chalcopyrite ZnGeAs2, -1% uniaxial strain along [100]; GW (G₀W₀@HSE06); calculated band gap: 1.33 eV [experiment: unstrained ZnGeAs2 (chalcopyrite, I-42d): band gap 1.15 eV (at Γ)]
tetragonal potassium silver vanadium oxide KAg2VO4 (space group I-42m); AM05; calculated band gap: 1.24 eV
rhombohedral zinc tin nitride ZnSnN2 (space group R-3m); mBEEF; calculated band gap: 1.07 eV
pyrite-type MgO2, -3% uniaxial strain along [001]; DD-r2SCANH; calculated band gap: 8.94 eV [experiment: MgO2 (Pa-3): optical gap 4.41 eV (nanostructure, UV-Vis absorption)]
hexagonal KICl2 (space group P63/mmc); r2SCAN+SOC; calculated band gap: 2.03 eV
CsLuScF7 (space group Amm2); HSE; calculated band gap: 8.29 eV
LuZrGe (space group P4/nmm); HSE; calculated band gap: 0.00 eV
orthorhombic CN (space group Pnnm), -4.5% biaxial strain in the (010) plane; HISS; calculated band gap: 6.71 eV